HSE06@PBE run on Si3Ge2Sn [Imm2], (010) surface, 6.0 Å film, hydrogen-capped finished: calculated minimum direct energy gap = 1.749 eV
PBE0@PBE run on HfSSe [Cm], atomically thin sheet, 1 layer finished: calculated minimum direct energy gap = 2.596 eV
DFT-HSE06 run on BaSbCl [Cc] finished: calculated minimum direct energy gap = 1.093 eV
PBE0@PBE run on zirconia (ZrO2) [P42/nmc], (100) surface, 7.2 Å film finished: calculated minimum direct energy gap = 6.142 eV [measured: ZrO2 (tetragonal, P42/nmc): smallest direct gap = 5.87 eV (film, nanostructure, 5 nm layers in Al2O3 nanolaminate, Al2O3 absorption subtracted, optical transmission and reflection)]
DFT-HSE06 run on Al3P2As [P3m1], (11-20) surface, 9.9 Å film finished: calculated minimum direct energy gap = 1.761 eV
PBE0@PBE run on rhombohedral BiI3 [R-3], sheet, 3 layers finished: calculated minimum direct energy gap = 3.775 eV [measured: bulk BiI3 (R-3): smallest direct gap = 1.96 eV (single crystal, spectroscopic ellipsometry)]
HSE06@PBE run on wurtzite gallium phosphide, (10-10) surface, 10.0 Å film finished: calculated minimum direct energy gap = 2.232 eV [measured: GaP (wurtzite, P63mc): band gap = 2.13 eV (nanostructure, 4 K)]
DFT-PBE run on α-cristobalite silica, (001) surface, 10.3 Å film finished: calculated minimum direct energy gap = 3.915 eV [measured: bulk SiO2 (P42/mnm): optical gap = 8.75 eV (single crystal, 290 K, optical absorption threshold)]